AuCuSn8 in C222 was studied in PET-MAD-S 1.6 (machine-learned potential), where its cell volume per atom equals 24.8 Å³ per atom.
NbMoRuCo in Pmmm (+0.5% biaxial strain in the (100) plane) was studied in PBEsol, where its cell volume per atom equals 14.0 Å³ per atom.
TiCoNi2Al2 in No. 38 (pressure: 8 GPa) was studied in r2SCAN, where its cell volume per atom equals 11.8 Å³ per atom.
Within SevenNet-0 (machine-learned potential), orthorhombic OsB2 in Pmmn is found to have a cell volume per atom of 9.4 Å³ per atom. As measured, OsB2 (Pmmn) has a volume of 9.14 Å³/atom (diffraction).
Ru11Rh in No. 38 was studied in PET-OMat-S (machine-learned potential), where its cell volume per atom equals 13.8 Å³ per atom.
CaZnO2 in No. 115 was studied in r2SCAN+rVV10, where its cell volume per atom equals 12.7 Å³ per atom.
ordered Cd0.8Zn0.2S0.6Se0.4 in No. 160 ((0001) plane strained biaxially by +1.6%) was studied in PBEsol, where its cell volume per atom equals 25.4 Å³ per atom.
MgSn2ZnO4 in Pmmm was studied in r2SCAN, where its cell volume per atom equals 13.6 Å³ per atom.
Within PBEsol, rutile-type nickelous fluoride ((001) plane strained biaxially by +2.4%) is found to have a cell volume per atom of 11.2 Å³ per atom. In the lab, unstrained NiF2 (P42/mnm) shows a volume of 11.12 Å³/atom (diffraction).
ordered Hf0.5Zr0.5SSe in No. 164 ((0001) plane strained biaxially by +1%) was studied in PBE+D3(BJ), where its cell volume per atom equals 23.3 Å³ per atom.
Within r2SCAN, ordered Ta0.25Nb0.75P in No. 1 (Cm configuration) is found to have a cell volume per atom of 15.9 Å³ per atom.
Within GFN1-xTB (tight binding), ordered GaP0.4As0.6 in No. 119 ((001) plane strained biaxially by -0.8%) is found to have a cell volume per atom of 23.1 Å³ per atom.
Within PET-OMAD-S+D3(BJ) (machine-learned potential), Ba2HfPbO6 in No. 123 is found to have a cell volume per atom of 14.7 Å³ per atom.
lutetium orthoniobate in No. 13 was studied in PET-OMAD-S (machine-learned potential), where its cell volume per atom equals 12.1 Å³ per atom.
PbAl2SnO6 in No. 121 (pressure: 10 GPa) was studied in PBE, where its cell volume per atom equals 10.3 Å³ per atom.
Within PBE, YTiO3 in No. 167 is found to have a cell volume per atom of 11.8 Å³ per atom. In experiments on YTiO3 (Pnma), the volume is 11.47 Å³/atom (127 K, diffraction).